DFT results

HSE06@PBE run on InGaAlP₃(110) surface (space group C222₁), 10.6 Å thick film finished: calculated smallest direct gap = 1.665 eV
r²SCAN run on InAl₅N₆ (space group P3m1), C-for-N substitution (CN) (site 4 of 6), on 1 of 24 sublattice sites (remark: doubtful: the moment doesn't fit the electron count, so bands are partly filled on this k-mesh) finished: net spin moment of the cell = 0.742 μB, largest spin moment on one atom = 0.241 μB
PBE+D3(BJ) run on Hf3ZrS8 (space group C2/m) finished: lattice constant a = 23.81 Å, lattice constant b = 3.611 Å, lattice constant c = 6.245 Å
LDA run on Hf5Co4Ni (space group P4/mmm) (remark: doubtful: it includes the strain energy of another functional's geometry) finished: formation energy = -0.45 eV/atom
PET-OMat-S (machine-learned potential) run on Hf3MoN4 (space group Pmn21) finished: bulk modulus = 268 GPa
r2SCAN+rVV10 run on ordered BiSbSe₀.₅Te₂.₅ (space group C2/m), two-dimensional structure, 2 monolayers finished: electron affinity = 4.53 eV
PBE run on rock-salt LaAs finished: volume = 29.7 Å³/atom; vs lab value: volume 29.09 Å³/atom (diffraction)
LDA run on Ni(111) surface, 7.9 Å thick film finished: mean distance to the nearest neighbour = 2.403 Å, distance between the film's outermost nuclei = 5.880 Å, shortest distance between two atoms = 2.403 Å